First-principles data

Formula & Symmetry & Functional & V/N [Å3/atom] & lab value \\
\hline
Sr2PdTeO6 & C2/m & r²SCAN & 13.8 & - \\
La2NiPt6Ge & C2/m & r²SCAN & 19.9 & - \\
CaMnSi & P4/nmm, No. 129 & r²SCAN & 20.7 & volume 20.81 Å³/atom (diffraction) \\
Li$_{3}$CdF$_{6}$ & R3, No. 146 & r²SCAN & 10.6 & - \\
hexagonal ε-niobium nitride & - & r²SCAN & 10.8 & NbN (Fm-3m): volume 10.50 Å³/atom (diffraction) \\
SrWON$_{2}$ & P2$_{1}$/c, No. 14 & r²SCAN & 12.9 & - \\
AgAl$_{5}$Se$_{8}$ & P$\bar{4}$2m, No. 111 & r2SCAN+rVV10 & 24.5 & - \\
K2SrAcO4 & P2/m & r²SCAN & 19.2 & - \\
Mg$_{2}$Au$_{3}$Zn$_{5}$ & Cmc2$_{1}$, No. 36 & r²SCAN & 16.8 & - \\
Ba$_{3}$Pd$_{4}$Sn$_{4}$ & Immm, No. 71 & r²SCAN & 27.6 & - \\
SrGa$_{2}$As$_{2}$ & P6$_{3}$/mmc, No. 194 & r²SCAN & 24.4 & - \\
Sc$_{8}$HfZr$_{2}$ & C2/m, No. 12 & r²SCAN & 24.3 & - \\
Rb$_{4}$P$_{2}$Se$_{9}$ & C2/c, No. 15 & r2SCAN+rVV10 & 32.0 & - \\
ScPd$_{6}$Cu & P4/mmm, No. 123 & r²SCAN & 14.9 & - \\
La$_{9}$Rh$_{4}$Ir$_{2}$ & P$\bar{3}$c1, No. 165 & r²SCAN & 29.7 & - \\
Ta$_{2}$Nb$_{5}$Co$_{6}$ & R$\bar{3}$m, No. 166 & r²SCAN & 14.3 & - \\
Sc$_{3}$CSe & P2$_{1}$/m, No. 11 & r²SCAN & 18.3 & - \\
Na3Cd2TcO6 & C2/m & r²SCAN & 12.3 & - \\
UVCl6 & C2/m & r2SCAN+U+rVV10 & 26.0 & - \\
C$_{19}$H$_{12}$BrN$_{3}$O$_{2}$ & P$\bar{1}$, No. 2 & r2SCAN+rVV10 & 10.8 & - \\
AgBiGe$_{2}$O$_{6}$ & C2/c, No. 15 & r²SCAN & 14.4 & - \\
LaSc$_{2}$Cu$_{4}$Al & R$\bar{3}$m, No. 166 & r²SCAN & 18.6 & - \\
Cl8CsUZn2 & R-3 & r2SCAN+U & 29.4 & - \\
CsNiUTe$_{3}$ & Cmcm, No. 63 & r2SCAN+rVV10 & 34.0 & - \\